| crystal | space group | case | functional | remark | result | expt. |
|---|---|---|---|---|---|---|
| Ga₄C | R3̄m | - | MACE-MPA-0 (machine-learned potential) | - | heat of formation 0.26 eV/atom | - |
| NaPSe₂ | C2/m | - | PBEsol | doubtful: it includes the strain energy of another functional's geometry | heat of formation -0.45 eV/atom | - |
| PbGa | R-3m | - | optB86b-vdW | doubtful | relative energy E_rel (reference: I4̄m2 structure) -70.16 meV per atom | - |
| Cu₂AgCo | C2/m | - | PBE | - | heat of formation 0.25 eV/atom | - |
| Zn3SSe2 | I-4m2 | -3% uniaxial strain along [001], other dimensions held | MACE-MPA-0 (machine-learned potential) | - | elastic strain energy 5.288 meV per atom; σ (uniaxial, tension positive) -2.537 GPa | - |
| Al₂NP | P3m1 | -3% biaxial strain in the (0001) plane | r²SCAN | - | atomic volume 14.3 A^3/atom | - |
| diamond-cubic silicon | Fd3̄m | at 8 GPa | PET-MAD-S 1.6 (machine-learned potential) | - | atomic volume 18.7 A^3/atom | Si (Fd-3m) at ambient pressure: volume = 20.02 Å³/atom (298 K, diffraction) |
| indium monotelluride (InTe) | R3m | - | PBE+D3(BJ) | - | D_calc 5.723 g/cm^3; mean nearest-neighbor separation 2.825 Å; a-axis length 4.324 Å; lattice constant c 26.06 Å; average nearest-neighbor distance at the 3-coordinate Te site 2.860 Å | InTe (I4/mcm): density = 6.29 g/cm³ (298 K) |
| cubic strontium fluoride | Fm3̄m | - | GW (G₀W₀@PBE) | - | calculated direct gap Eg,dir 10.18 eV | - |
| CaAgGaSb2 | P3m1 | +2% biaxial strain in the (0001) plane | PBEsol | - | lattice strain Δd/d0 of the (0001) planes -1.875 % | - |
| HfZrO4 | I41/a | - | PBEsol | - | relative energy E_rel (reference: R3̄m structure) -24.39 meV per atom | - |
| zinc-blende magnesium selenide | F4̄3m | - | PBEsol | - | static dielectric constant κ 7.2 | - |